{"compound": "tetragonal SnZnK2Se4", "space_group": "I-42m, No. 121", "method": "r2SCAN", "cell volume per atom [Å³ per atom]": 27}
{"compound": "trigonal CdPbS2", "space_group": "P3m1, No. 156", "method": "PET-MAD-S 1.6 (machine-learned potential)", "cell volume per atom [Å³ per atom]": 30}
{"compound": "C16H6S6", "space_group": "C2/c", "system": "at 1 GPa", "method": "rVV10", "cell volume per atom [Å³ per atom]": 12, "observed": "C16H6S6 (C2/c) at ambient pressure: volume = 12.73 Å³/atom (160 K, diffraction)"}
{"compound": "orthorhombic germanium telluride", "space_group": "Pmma, No. 51", "method": "rev-vdW-DF2", "cell volume per atom [Å³ per atom]": 35, "observed": "GeTe (Fm-3m): volume = 26.81 Å³/atom (diffraction)"}
{"compound": "rhombohedral tantalum disulfide", "space_group": "R-3m, No. 166", "method": "BEEF-vdW", "cell volume per atom [Å³ per atom]": 21, "observed": "TaS2 (Fmm2): volume = 35.06 Å³/atom (diffraction)"}
{"compound": "cubic indium suboxide", "space_group": "Fd-3m, No. 227", "method": "r²SCAN+rVV10", "cell volume per atom [Å³ per atom]": 59}
{"compound": "monoclinic AlGaInSb3", "space_group": "Cm, No. 8", "system": "+3% [001] uniaxial strain", "method": "r2SCAN", "cell volume per atom [Å³ per atom]": 31}
{"compound": "trigonal Al2GaP3", "space_group": "P3m1, No. 156", "system": "-0.8% [0001] uniaxial strain", "method": "PBEsol", "cell volume per atom [Å³ per atom]": 20}
{"compound": "rhombohedral carbon diselenide", "space_group": "R-3m, No. 166", "method": "r²SCAN+D3(BJ)", "cell volume per atom [Å³ per atom]": 30}
{"compound": "orthorhombic AuRb4I2Cl", "space_group": "Cmmm, No. 65", "method": "PBEsol", "cell volume per atom [Å³ per atom]": 44}
{"compound": "monoclinic BiNiNb2", "space_group": "P21/m, No. 11", "method": "HSE06", "cell volume per atom [Å³ per atom]": 18}
{"compound": "InAl4N2P3", "space_group": "R3m", "system": "+2% biaxial strain in the (0001) plane", "method": "r2SCAN", "cell volume per atom [Å³ per atom]": 18}
{"compound": "monoclinic Mo2W4ZrHfC6", "space_group": "Pm, No. 6", "method": "PET-OMat-S (machine-learned potential)", "cell volume per atom [Å³ per atom]": 12}
{"compound": "monoclinic W4Nb2TaNi", "space_group": "C2/m, No. 12", "system": "-3% (001) biaxial strain", "method": "PBEsol", "cell volume per atom [Å³ per atom]": 15}
{"compound": "platinum", "system": "-2.4% [001] uniaxial strain", "method": "BLYP", "cell volume per atom [Å³ per atom]": 17, "observed": "unstrained Pt (Fm-3m): volume = 15.08 Å³/atom (diffraction)"}
{"compound": "cubic Y3Si", "space_group": "Pm-3m, No. 221", "method": "PET-MAD-S 1.6 (machine-learned potential)", "cell volume per atom [Å³ per atom]": 25}